First-principles data

At the DFT-PBEsol level, hcp Hf (P63/mmc) (+4.5% shear strain between [0001] and [11-20]) shows a mean nearest-neighbour (NN) spacing of 3.040 Å, a shortest Hf–neighbor distance in the first coordination shell of 3.040 Å and a largest Hf–ligand distance in the first coordination shell of 3.160 Å. At the DFT-PBEsol level, HfMoCN (P3m1) shows a bulk modulus of 298 GPa. At the DFT-PBEsol level, rock-salt SrS shows a theoretical band gap of 2.28 eV. Measurements on it find a band gap of 4.3 eV (rock salt, indirect). At the DFT-PBEsol level, face-centered cubic Ir (under biaxial strain of +1.5% in the (001) plane) shows a mass density of 22.33 g/cm^3, a mean nearest-neighbour (NN) spacing of 2.712 Å, a shortest Ir–neighbor distance in the first coordination shell of 2.712 Å, a largest Ir–ligand distance in the first coordination shell of 2.749 Å and a lattice strain Δd/d$_0$ of the (001) planes of -1.217 %. When unstrained Ir (ccp, Fm-3m) is measured, the density is 22.65 g/cm³ (293 K). According to DFT-PBE, Ba (Fm-3m) (remark: doubtful) has a mean linear expansion coefficient α at 300 K of 18.73 ×10⁻⁶ K⁻¹ and a mode-averaged Grüneisen parameter at T = 300 K of 0.678. As measured, Ba (Im-3m) has a linear thermal expansion coefficient of 18 10⁻⁶/K (273 to 373 K). As measured, Ba (bcc, Im-3m) has a Grüneisen parameter of 0.86. According to EAM (force field), AgCuAl$_3$ (P3m1) has an elastic stiffness coefficient c$_{11}$ of 55.99 GPa, an elastic stiffness coefficient c$_{12}$ of 94.13 GPa, an elastic stiffness coefficient c$_{13}$ of 60.79 GPa, an elastic stiffness coefficient c$_{33}$ of 118.3 GPa and an elastic stiffness coefficient c$_{44}$ of 5.51 GPa. At the DFT (LDA) level, ScGaN2 (R-3m) shows an average volume per atom of 10.1 A^3/atom. According to PET-OMat-S (machine-learned potential), NiRu$_2$Al (F-43m) (remark: without LO-TO splitting) has a highest-frequency Γ mode without LO–TO splitting of 290 cm-1. According to DFT-PBEsol, PdTe$_2$ (P-3m1) (under biaxial strain of -1.2% in the (0001) plane) has a resistivity ρ at 300 K of 17.7 μΩ·cm. In the lab, unstrained PdTe2 (P-3m1) shows a resistivity of 23 μΩ cm (single crystal, 295 K, electrical transport). At the DFT-PBEsol level, zinc-blende CdTe (under biaxial strain of +0.75% in the (111) plane) shows a mean κ$_{lat}$ (T = 300 K) of 6.423 W/(m·K), a phonon thermal conductivity perpendicular to the c-axis at 300 K of 6.351 W/(m·K), a κ$_L$,c(300 K) of 6.568 W/(m·K) and a direction-averaged lattice contribution to the thermal conductivity at 300 K with every element isotopically pure of 6.566 W/(m·K). Experimentally, unstrained CdTe (F-43m) has a thermal conductivity of 0.06 W/(cm K) (298 K, approximate value) and a thermal conductivity of 7.5 W/(m K) (300 K). Experimentally, unstrained CdTe (sphalerite, F-43m) has a thermal conductivity of 5.85 W/(m K) (300 K). According to DFT-PBEsol, NaSbF$_6$ (Fm-3m) has an electron effective mass of 0.91 m₀. According to PET-OMAD-S (machine-learned potential), B1 ScP has a bulk modulus of 101 GPa. At the DFT-PBEsol level, TiNbMoRu (F-43m) shows a min. optical phonon freq. at Γ (imag. as negative) of 201.3 cm-1, an EPC constant λ of 0.508 and a conduction-electron mean free path at 300 K of 6.077 nm. At the WC level, half-Heusler LiMgP (F-43m) shows a min. optical phonon freq. at Γ (imag. as negative) of 302.9 cm-1. According to DFT-PBEsol, AgIn (P-6m2) has an average volume per atom of 19.9 A^3/atom. According to DFT-r2SCAN, Hf$_2$NbCN$_2$ (P3m1) has a bulk modulus of 273 GPa. According to DFT-PBE, CsCl (P6$_3$/mmc) has a formation energy from the elements of -1.98 eV atom⁻¹. Measurements on CsCl (Pm-3m) find a formation enthalpy of -443.04 kJ/mol (298 K). According to PBE0@PBE, SrGaSiH (P3m1) (under biaxial strain of -2% in the (0001) plane) has a theoretical band gap of 1.56 eV. According to DFT-r2SCAN, wurtzite SiC (under biaxial strain of +4.5% in the (10-10) plane, other dimensions fixed) has a theoretical band gap of 2.45 eV. In experiments on unstrained SiC (2H, P63mc), the band gap is 3.3 eV (indirect). According to DFT-PBE, HfZrCO (P4/mmm) has an electronic DOS in a window of about ±0.2 eV centered on the Fermi energy of 0.364 states/eV per atom and a Fermi-surface average of v$_F$ of 7.450 10⁵ m/s. According to DFT-PBEsol, TaRe$_2$ (P-3m1) has a θ$_D$^el of 357.9 K. According to DFT-PBEsol, rock-salt TiN (Fm-3m) has a bulk modulus of 300 GPa. In experiments on it, the bulk modulus is 292 GPa. According to DFT (LDA), ScAlN$_2$ (P4/mmm) (under uniaxial strain of -0.5% in the [110] direction) has a theoretical band gap of 0.54 eV. According to DFT-PBEsol, HfTi$_2$C$_3$ (P-3m1) has a formation energy from the elements of -0.91 eV atom⁻¹.